Computed values

formula & symmetry & system & method & remark & result & expt. \\
\hline
cubic spinel ZnIn2O4 & - & neutral fluorine interstitial, calculated in a cell of 28 atoms & GGA-PBEsol & - & maximum displacement of a host atom from its unrelaxed position 0.110 Å & - \\
Hf2 O8 Ti1 V1 & P1 & - & PBE+U & - & maximum local spin moment 0.996 Bohr magnetons & - \\
Cu2CoSnS4 & I-42m & neutral Sn vacancy, 32-atom cell & GGA-PBEsol & doubtful: the moment doesn't fit the electron count, so bands are partly filled on this k-mesh & total magnetization of the cell 2.329 Bohr magnetons; maximum local spin moment 1.687 Bohr magnetons & - \\
(10-10) wurtzite InN surface & P6_3mc & 15.3 Å thick film & LDA & - & calculated minimum direct band gap 0.236 eV & bulk InN (P63mc): band gap = 0.7 eV (photoluminescence) \\
Pb1 Se1 & Cmcm & two-dimensional structure, layer count 1 & rev-vdW-DF2 & - & ΔHf -0.40 eV per atom & - \\
alpha-Zr & - & - & GGA-PBEsol & - & near-Fermi-level density of states (DOS, window half-width ≈ 0.4 eV) 1.100 states/eV per atom & - \\
Zr3Al & Pm-3m & (111) surface, 5.1 Å film & GGA-PBEsol & - & near-Fermi-level density of states (DOS, window half-width ≈ 0.2 eV) 1.992 states/eV per atom & - \\
Li2 S1 Sb2 Se3 & P1 & neutral lithium on the sulfur site, supercell size: 32 atoms, reference: pure elements & MACE-MPA-0+D3(BJ) (machine-learned potential) & - & defect formation energy 0.89 eV & - \\
As1 Nb2 O8 P1 & Pc & - & GGA-PBEsol & doubtful & CBM effective mass 0.90 m₀ & - \\
ordered Sc0.5In0.5N & P3m1 & - & GGA-PBEsol & - & unit-cell parameter a 3.532 Å; c-axis lattice parameter 5.455 Å & - \\
GeZrO4 & Cmmm & (100) surface, 6.6 Å film & GGA-PBE & - & surface energy σ 0.55 J/m² & - \\
(1 0 0) Ge1 Si1 Ta1 Ti1 surface & Pmmn & 7.2 Å thick film & GGA-PBEsol & doubtful: it includes the strain energy of another functional's geometry & surface energy σ 2.04 J/m² & - \\
Ge4 Si3 & Cm & tin-for-germanium substitution (site 4 of 8), 1-in-24 replacement & r²SCAN & doubtful: it includes the strain energy of another functional's geometry & substitutional energy 0.42 eV & - \\
4Hb-TaSe2 & - & two-dimensional structure, layer count 1 & PBE+D3(BJ) & doubtful & energy of cleavage 0.70 J/m² & - \\
beta-NaS & P63/mmc & (11-20) surface, 11.2 Å film & HSE06@PBE & - & valence band maximum below the vacuum level 4.79 eV & - \\
Ba2 Bi2 Hg1 & Ibam & - & GGA-PBEsol & - & unit-cell parameter a 7.331 Å; unit-cell edge length b 14.47 Å; c-axis lattice parameter 7.264 Å; calculated density 7.699 g/cm^3; average nearest-neighbor distance 3.159 Å; average distance from Ba to its 8 nearest neighbors 3.588 Å & - \\
Co1 Ge1 Pt1 Si1 & P2_1 & - & MACE-MPA-0 (machine-learned potential) & - & ΔHf -0.33 eV per atom & - \\
Sr3Zr2NbO9 & P-3m1 & - & GGA-PBE & - & calculated density 5.341 g/cm^3; average nearest-neighbor distance 2.219 Å; unit-cell parameter a 5.849 Å; c-axis lattice parameter 7.160 Å; average distance from Nb to its 6 nearest neighbors 2.021 Å; average distance from Zr to its 6 nearest neighbors 2.091 Å & - \\
(11-20) Gd1 K1 O2 surface & R-3m & 5.2 Å thick film & GGA-PBEsol & - & EA 1.62 eV & - \\
NbWS4 & P-6m2 & Bi substituting for Nb, 1 in 4 & rVV10 & - & unit-cell parameter a 3.357 Å; c-axis lattice parameter 12.36 Å; average distance from the dopant site to its 6 nearest neighbors 2.701 Å; ΔV_atom/V_atom 4.294 % & - \\
trigonal Te & - & substitutional iodine, 11.1% I-doped, under +1% (0001) epitaxial strain & GGA-PBE & - & calculated electronic gap between occupied and empty levels 0.000 eV & - \\
ZrTi3N4 & C2/m & - & GGA-PBE & - & near-Fermi-level density of states (DOS, window half-width ≈ 0.2 eV) 0.405 states/eV per atom & - \\
HgPbSTe & R3m & (11-20) surface, 9.6 Å film & GGA-PBEsol & - & EA 3.96 eV & - \\
N3 Ta2 V1 & P-6 & niobium-for-tantalum substitution (6-fold site), 16.7% Nb-doped, under -2.25% (0001) epitaxial strain & LDA & doubtful & near-Fermi-level density of states (DOS, window half-width ≈ 0.4 eV) 0.194 states/eV per atom & - \\